Computed values

Crystal; Space group; System; Theory; Result; experiment
Sr₂Mn₂O₅ (strontium manganese oxide); No. 55; -; DFT (r2SCAN); "ρ_calc 5.40 g/cc; energy relative to competing phases -24 meV atom⁻¹; cohesive energy (E_coh) 5.33 eV atom⁻¹"; -
BaGa2SiSe6; P1; -; hybrid DFT (HSE06); theoretical bandgap 3.04 eV; BaGa2SiSe6 (alloy, R3): band gap = 2.88 eV
BaEuF₅ (barium europium fluoride); No. 15; -; DFT (r2SCAN); "Wulff shape elongation 1.11; flatness of the Wulff construction 1.15; percentage of total facet area from the dominant form in the equilibrium morphology 23 %; weighted surface energy of the Wulff shape 0.537 J/m2; ΔE_f (5 nm particle) -4.034 eV atom⁻¹; equilibrium morphology sphericity 0.92"; -
intermetallic Sr₅In₂Al₃Sn; No. 187; -; DFT (r2SCAN); "ρ_calc 4.37 g/cc; energy relative to competing phases 17 meV atom⁻¹; cohesive energy (E_coh) 3.02 eV atom⁻¹; density of states at the Fermi energy 0.38 per eV per atom"; -
intermetallic V₆PdGa; No. 200; -; DFT (r2SCAN); "ρ_calc 7.26 g/cc; energy relative to competing phases 21 meV atom⁻¹; cohesive energy (E_coh) 4.57 eV atom⁻¹; density of states at the Fermi energy 1.02 per eV per atom"; -
Fe₆₄NiSi₆₃ (iron nickel silicide); No. 221; -; DFT (r2SCAN); "ρ_calc 6.92 g/cc; energy relative to competing phases 12 meV atom⁻¹; cohesive energy (E_coh) 4.93 eV atom⁻¹; density of states at the Fermi energy 0.12 per eV per atom"; -
La₄N₃F; No. 166; -; DFT (r2SCAN); bulk modulus 105 GPa; -
intermetallic Hf₂In₅; No. 127; -; r2SCAN+rVV10; ΔE_f -0.26 eV atom⁻¹; -
Ti₄N₅ (titanium nitride); No. 12; -; DFT (r2SCAN); "G 155 GPa; tensile modulus 385 GPa"; -
Ca₂AlVO₅ (calcium aluminum vanadium oxide); No. 46; -; DFT (r2SCAN); mean atomic volume 11.9 Å^3/atom; -
AgCuHgSnTe4; I-4; (121) surface; DFT (r2SCAN); surface energy per unit area 0.33 J/m2; -
Sr3Al2O6; R3c; -; hybrid DFT (HSE06); theoretical min. direct gap 5.15 eV; Sr3Al2O6 (Pa-3): band gap = 6.3 eV
Ba₂Sc₂O₅ (barium scandium oxide); No. 55; -; DFT (r2SCAN); theoretical bandgap 3.13 eV; -
LuAl₇Si₁₆O₄₈; No. 1; -; r2SCAN+rVV10; mean atomic volume 12.3 Å^3/atom; -
MgCd₇O₈ (magnesium cadmium oxide); No. 156; -; hybrid DFT (HSE06); theoretical band gap with SOC 1.44 eV; -
Al₁₅InAg₁₆Se₈S₂₄; No. 1; (110)-oriented surface; DFT (r2SCAN); surface energy per unit area 0.56 J/m2; -